{"formula": "MgCd2ZnSe4", "sg": "Pm", "xc": "DFT (PBEsol)", "calculated minimum vertical band gap [eV]": 1.025}
{"formula": "wurtzite GaSb", "sg": "P63mc", "case": "+2.4% uniaxial strain along [11-20], other dimensions held", "xc": "DFT (r2SCAN)", "calculated minimum vertical band gap [eV]": 0.180, "measured": "GaSb (P63mc): band gap 0.84 eV (nanostructure, monochromated valence EELS onset)"}
{"formula": "tetragonal GeO2", "xc": "DFT (r2SCAN)", "calculated minimum vertical band gap [eV]": 1.880, "measured": "band gap 4.6 eV (rutile)"}
{"formula": "GeSi2", "sg": "Imma", "case": "at 4.5 gigapascals", "xc": "DFT (PBEsol)", "calculated minimum vertical band gap [eV]": 0.771}
{"formula": "In4PAs3", "sg": "P-43m", "case": "+1.6% uniaxial strain along [111]", "xc": "hybrid DFT (HSE06)", "calculated minimum vertical band gap [eV]": 0.334}
{"formula": "Cr3MoO12", "sg": "R-3", "xc": "DFT (PBE)", "calculated minimum vertical band gap [eV]": 0.637}
{"formula": "SiGe", "sg": "Pmm2", "xc": "DFT (r2SCAN)", "calculated minimum vertical band gap [eV]": 0.785}
{"formula": "Si5Ge3", "sg": "P-43m", "case": "-2.25% uniaxial strain along [110]", "xc": "DFT (PBE)", "calculated minimum vertical band gap [eV]": 0.301}
{"formula": "InAlPAs", "sg": "Pmm2", "xc": "PBE0", "calculated minimum vertical band gap [eV]": 2.260}
{"formula": "Sr2PbHf3O9", "sg": "P4/mmm", "case": "at 4 gigapascals", "xc": "DFT (PBEsol)", "calculated minimum vertical band gap [eV]": 3.181}
{"formula": "rhombohedral AsI3", "sg": "R-3", "case": "in the unit cell of SbI3", "xc": "HSE06@PBE", "calculated minimum vertical band gap [eV]": 2.808}
{"formula": "AlB5N3P3", "sg": "P-6m2", "xc": "HSE06@PBE", "calculated minimum vertical band gap [eV]": 0.934}
{"formula": "cubic PbTiO3", "sg": "Pm-3m", "xc": "TASK", "calculated minimum vertical band gap [eV]": 2.387}
{"formula": "GaAl2Sb3", "sg": "P3m1", "xc": "HSE06@PBE", "calculated minimum vertical band gap [eV]": 1.126}
{"formula": "cubic SrTiO3", "sg": "Pm-3m", "case": "+2.4% uniaxial strain along [111]", "xc": "WC", "calculated minimum vertical band gap [eV]": 2.100, "measured": "unstrained SrTiO3 (perovskite, Pm-3m): smallest direct gap 3.75 eV (ellipsometry)"}
{"formula": "HfTi3O8", "sg": "P2/m", "case": "+2.4% (001) biaxial strain", "xc": "DFT (PBE)", "calculated minimum vertical band gap [eV]": 1.978}
{"formula": "In3GaTe2S2", "sg": "P3m1", "case": "+0.75% (0001) biaxial strain", "xc": "PBE0@PBE", "calculated minimum vertical band gap [eV]": 1.488}
{"formula": "GaAlN2", "sg": "P3m1", "case": "-3% (0001) biaxial strain", "xc": "DFT (PBE)", "calculated minimum vertical band gap [eV]": 2.616}
{"formula": "Cd4SSe2Te", "sg": "Pm", "xc": "HSEsol", "calculated minimum vertical band gap [eV]": 1.230}
{"formula": "MgZn2O3", "sg": "Imm2", "case": "+2% uniaxial strain along [010], other dimensions held", "xc": "vdW-DF", "calculated minimum vertical band gap [eV]": 1.742, "measured": "MgZn2O3 (alloy, P63mc): band gap 3.99 eV (film, optical transmission)"}
{"formula": "SnSiO4", "sg": "Cmmm", "case": "-0.75% biaxial strain in the (010) plane", "xc": "GW (G0W0 from LDA)", "calculated minimum vertical band gap [eV]": 4.516}
{"formula": "MgV2O6", "sg": "C2/m", "case": "at 2 gigapascals", "xc": "HSE03", "calculated minimum vertical band gap [eV]": 3.627}
{"formula": "Na5AuO2S", "sg": "P4/mmm", "case": "-1.6% biaxial strain in the (001) plane", "xc": "PBE0@PBE", "calculated minimum vertical band gap [eV]": 4.300}
{"formula": "Cu2ZnHfS4", "sg": "I-4", "xc": "revTPSS", "calculated minimum vertical band gap [eV]": 1.690}
{"formula": "Sc2TaBiO8", "sg": "I-4", "case": "in the unit cell of Sc2TaNbO8", "xc": "PBE0", "calculated minimum vertical band gap [eV]": 4.019}
{"formula": "willemite-II Si3N4", "sg": "I-43d", "case": "+1% biaxial (111) strain at constant perpendicular cell length", "xc": "HSE06@PBE", "calculated minimum vertical band gap [eV]": 5.613, "measured": "unstrained Si3N4 (γ, spinel, Fd-3m): band gap 5.05 eV (direct)"}
{"formula": "Ge3Si3N8", "sg": "Pm", "case": "-1.2% (100) biaxial strain", "xc": "HSE06@PBE", "calculated minimum vertical band gap [eV]": 4.601}
{"formula": "Ga3AlN2P2", "sg": "Cmm2", "case": "+2.4% biaxial strain in the (001) plane", "xc": "DFT (r2SCAN)", "calculated minimum vertical band gap [eV]": 0.162}
{"formula": "HfZrS4", "sg": "P-3m1", "case": "-2.4% uniaxial strain along [1-100]", "xc": "HSE06@PBE", "calculated minimum vertical band gap [eV]": 2.508}
{"formula": "GeSc2Se2Te2", "sg": "I-4m2", "xc": "DFT (PBEsol)", "calculated minimum vertical band gap [eV]": 0.359}
{"formula": "Ba2ZrTiO6", "sg": "Fm-3m", "case": "+1% [001] uniaxial strain, lateral dimensions fixed", "xc": "optB88-vdW", "calculated minimum vertical band gap [eV]": 2.290}
{"formula": "K2Zn3P2Br2", "sg": "Ima2", "case": "sheared by +1.5% between the [001] and [100] axes", "xc": "RPBE", "calculated minimum vertical band gap [eV]": 2.558}